DFT results

Task: estimate the GGA-PBEsol result for Zn substituting for Ga in ZrAuGaSn in Pmmm (1 in 8).
Answer: electronic DOS in a window of about ±0.4 eV centered on the Fermi energy 0.417 states/eV per atom

When Co (cubic close-packed (fcc), nanocrystalline, Fm-3m) is measured, the ordered moment is 1.8 μB (film, 21.6 nm, for Co, 300 K, SQUID magnetometry).
Task: estimate the vdW-DF-cx result for Co in Fm-3m.
Answer: electronic DOS in a window of about ±0.4 eV centered on the Fermi energy 1.185 states/eV per atom, spin polarization near the Fermi level -65.95 % and highest spin moment of any atom 1.626 μ_B

Task: estimate the HSE06 result for substitutional Cl on the Se site (site 1 of 2) in Sc5SbSe4 in C2/m (substituted fraction x = 1/12).
Answer: electronic DOS in a window of about ±0.4 eV centered on the Fermi energy 0.437 states/eV per atom

Task: estimate the r²SCAN+SOC result for substitutional Cd on the Pd site (next to 8 Pd and 4 Ta) in TaPd6Bi in P4/mmm (substituted fraction x = 1/24).
Answer: electronic DOS in a window of about ±0.4 eV centered on the Fermi energy 0.559 states/eV per atom

Q: What does GGA-PBEsol give for substitutional Ge on the Ga site in MnCuGa in P-62m (substituted fraction x = 1/9)?
A: The electronic DOS in a window of about ±0.4 eV centered on the Fermi energy is 0.578 states/eV per atom, the spin polarization near the Fermi level is -37.80 % and the highest spin moment of any atom is 2.965 μ_B.

Q: What does GGA-PBEsol give for substitutional Zn on the Ni site (6-fold site) in GdNi7O12 in Im-3 (substituted fraction x = 1/14)?
A: The electronic DOS in a window of about ±0.4 eV centered on the Fermi energy is 0.599 states/eV per atom, the spin polarization near the Fermi level is -23.58 %, the total magnetic moment per cell is 20.98 μ_B and the highest spin moment of any atom is 6.894 μ_B.

Task: estimate the GGA-PBEsol result for Pd substituting for Ni in Mo3Ni in Pm-3n (1 in 8).
Answer: electronic DOS in a window of about ±0.4 eV centered on the Fermi energy 1.058 states/eV per atom

Task: estimate the v2-sregTM result for substitutional Pt on the Fe site in Hf3Fe2Cu in P4/mmm (substituted fraction x = 1/8).
Answer: electronic DOS in a window of about ±0.4 eV centered on the Fermi energy 0.682 states/eV per atom and spin polarization near the Fermi level 16.20 %

Task: estimate the LDA result for neutral antisite Mg on the Cu sublattice in Mg7CuO8 in P4/mmm (simulation box of 64 atoms).
Answer: electronic DOS in a window of about ±0.4 eV centered on the Fermi energy 0.148 states/eV per atom

Task: estimate the r²SCAN result for ScZr2NbC4 in Imma.
Answer: electronic DOS in a window of about ±0.4 eV centered on the Fermi energy 0.167 states/eV per atom

Task: estimate the HSE12 result for substitutional Ag on the Ni site (next to 4 Fe, 4 Ni and 4 Zn) in FeNi4Zn3 in P4/mmm (with 25% silver) (remark: doubtful: it relaxed to a cell whose proportions differ from the given one's by over 8%).
Answer: electronic DOS in a window of about ±0.4 eV centered on the Fermi energy 0.221 states/eV per atom, spin polarization near the Fermi level 3.38 %, total magnetic moment per cell 4.787 μ_B and highest spin moment of any atom 3.438 μ_B

Q: What does TM give for substitutional Mn on the Ta site in TaS2 in R-3m (substituted fraction x = 1/8)?
A: The electronic DOS in a window of about ±0.4 eV centered on the Fermi energy is 0.457 states/eV per atom, the spin polarization near the Fermi level is 7.61 % and the highest spin moment of any atom is 3.593 μ_B.

Q: What does AM05 give for Ti6Nb3FeCo2 in Cmmm?
A: The electronic DOS in a window of about ±0.4 eV centered on the Fermi energy is 0.995 states/eV per atom, the spin polarization near the Fermi level is 0.57 % and the highest spin moment of any atom is 0.370 μ_B.

Task: estimate the WC result for a neutral Hf-site vacancy in Hf2Nb2VC5 in R-3m (simulation box of 40 atoms).
Answer: electronic DOS in a window of about ±0.4 eV centered on the Fermi energy 0.338 states/eV per atom

Q: What does LAK give for neutral antisite Hf on the P sublattice in HfPd2P2 in P-3m1 (simulation box of 30 atoms)?
A: The electronic DOS in a window of about ±0.4 eV centered on the Fermi energy is 0.449 states/eV per atom.

Task: estimate the HISS+SOC result for a neutral S-site vacancy (site 4 of 5) in a sheet of NbW2S5Te (simulation box of 27 atoms).
Answer: electronic DOS in a window of about ±0.4 eV centered on the Fermi energy 0.153 states/eV per atom

Task: estimate the BEEF-vdW result for substitutional C on the B site in PdNi2B in Cmcm (substituted fraction x = 1/6).
Answer: electronic DOS in a window of about ±0.4 eV centered on the Fermi energy 0.708 states/eV per atom

Task: estimate the r²SCAN+rVV10 result for substitutional Si on the Al site (site 1 of 3) in Ag5Al3 in R3m (substituted fraction x = 1/12) (remark: doubtful).
Answer: electronic DOS in a window of about ±0.4 eV centered on the Fermi energy 0.252 states/eV per atom

Q: What does HSE06 give for Ga substituting for Fe in a sheet of Fe2NiTe2 (1 in 8)?
A: The electronic DOS in a window of about ±0.4 eV centered on the Fermi energy is 0.213 states/eV per atom, the spin polarization near the Fermi level is 17.57 % and the highest spin moment of any atom is 3.245 μ_B.

Q: What does WC give for substitutional Mo on the Ti site (site 5 of 5) in HfTi5NbN7 in Imm2 (with 10% molybdenum) (remark: doubtful: the cells may differ in a second way, such as a distortion that only some of them made, so their differences needn't come from the stated change)?
A: The electronic DOS in a window of about ±0.4 eV centered on the Fermi energy is 0.408 states/eV per atom.

Q: What does r²SCAN+rVV10 give for substitutional Ga on the Si site (9-fold site) in LaPd6Si4 in P-6m2 (substituted fraction x = 1/12)?
A: The electronic DOS in a window of about ±0.4 eV centered on the Fermi energy is 0.402 states/eV per atom.

Q: What does GGA-PBEsol give for a neutral Ir-site vacancy (site 1 of 4) in Cr2Ir9Ni in P4/mmm (simulation box of 48 atoms)?
A: The electronic DOS in a window of about ±0.4 eV centered on the Fermi energy is 0.964 states/eV per atom, the spin polarization near the Fermi level is 10.95 %, the total magnetic moment per cell is 3.877 μ_B and the highest spin moment of any atom is 0.997 μ_B.

Q: What does r²SCAN give for a neutral Si vacancy in SrRh2SiGe in I4mm (25-atom cell)?
A: The electronic DOS in a window of about ±0.4 eV centered on the Fermi energy is 0.377 states/eV per atom.

Task: estimate the r²SCAN result for substitutional K on the Ba site in Ba2TiRuO6 in Cmmm (substituted fraction x = 1/6).
Answer: electronic DOS in a window of about ±0.4 eV centered on the Fermi energy 0.168 states/eV per atom, spin polarization near the Fermi level -70.55 %, total magnetic moment per cell 7 μ_B and highest spin moment of any atom 1.400 μ_B